rhombohedral InGa3P3Bi in R3m was studied in PBEsol, where its volume equals 24 Å3/atom.

hexagonal Mo2TaC in P6_3/mmc was studied in PBEsol, where its volume equals 14 Å3/atom.

Within PET-OMat-S (machine-learned potential), cubic PtPdGe in F-43m is found to have a volume of 17 Å3/atom.

hexagonal Cu2Eu2SiGe in P-6m2 was studied in PBEsol, where its volume equals 20 Å3/atom.

Within PBEsol, La4O in Pm-3m (-0.8% biaxial strain in the (110) plane) is found to have a volume of 26 Å3/atom.

Within PBEsol, tetragonal VNb3Ta4 in P4/mmm is found to have a volume of 17 Å3/atom.

Within LDA, OsO4 in I-42m is found to have a volume of 14 Å3/atom. In experiments on OsO4 (C2), the volume is 16.43 Å³/atom (diffraction).

V2MoIr in P4/mmm was studied in HSE06, where its volume equals 14 Å3/atom.

BiSb in R3m was studied in HSE06, where its volume equals 34 Å3/atom.

KSbO2 in C2/c was studied in r²SCAN, where its volume equals 19 Å3/atom.

triclinic AlAg2AsS4 in P1 was studied in HISS, where its volume equals 22 Å3/atom.

Within PBEsol, rhombohedral Al3In3Ag2 in R32 is found to have a volume of 20 Å3/atom.